Calculated properties

At the r2SCAN level, Al6P4AsSb in P3m1 shows a lowest Γ-point phonon frequency excluding acoustic modes (imaginary reported as negative) of 46.87 cm⁻¹, an average lattice thermal conductivity at 300 K of 32.72 W/mK, a κ_ph(300 K) perpendicular to the c axis of 43.20 W/mK and an average lattice thermal conductivity of the isotopically pure crystal at 300 K of 32.87 W/mK.

At the r2SCAN level, gamma-TaNO ((100) biaxial strain, ε = -1.2%) shows a calculated E_gap of 2.71 eV. In experiments on unstrained TaNO (C2/m), the optical gap is 2.15 eV (roughly, at an unstated temperature).

At the PBEsol level, BeZn4S3Se2 in #160 shows a θ_D from elastic constants of 339.2 K.

At the HSE06 level, ScAlB4 in P6/mmm (1 + 1 superlattice) (remark: doubtful: it includes the strain energy of another functional's geometry) shows a ΔE_f of -0.49 eV per atom.

At the PET-OMAD-S (machine-learned potential) level, MgLu3O in Pm-3m (+3% biaxial strain in the (111) plane) shows a cell volume per atom of 20.9 A^3/atom.

According to r2SCAN, SrBi2O6 in P-31m (at 12 GPa) has a lowest Γ-point phonon frequency excluding acoustic modes (imaginary reported as negative) of 69.09 cm⁻¹, an average electronic part of the relative permittivity of 4.156, a zero-frequency electronic refractive index (directional average) of 2.038 and a signed birefringence (n_ε − n_ω) of -0.260.

According to HSE06, YScIn2N4 in #99 (+2% (001) biaxial strain, out-of-plane dimension fixed) has a calculated E_gap of 1.61 eV.

At the r²SCAN+rVV10 level, ordered SiS0.5Te0.5Se in #8 shows a cell volume per atom of 29.5 A^3/atom.